compound & symmetry & experiment & theory & atomic volume [Å3/atom] \\
\hline
HgMgP$_4$Sn$_2$ & No. 82 & - & r²SCAN+rVV10 & 24.9 \\
Pt$_5$TaTi$_2$ & No. 123 & - & DFT (r2SCAN) & 15.5 \\
Se$_{12}$Te$_{17}$ & No. 1 & - & r²SCAN+rVV10 & 34.7 \\
B$_2$Na$_2$O$_{10}$TeY$_2$ & No. 14 & volume 12.00 Å³/atom (293 K, diffraction) & r²SCAN+rVV10 & 11.9 \\
Al$_2$S$_2$Se$_2$Zn & No. 5 & - & DFT (r2SCAN) & 22.5 \\
GeInO$_3$ & No. 162 & - & r²SCAN+rVV10 & 14.5 \\
K2HfSe3 & Cmc21 & - & r²SCAN+rVV10 & 31.6 \\
Ti3CSb & Cmcm & - & DFT (r2SCAN) & 15.3 \\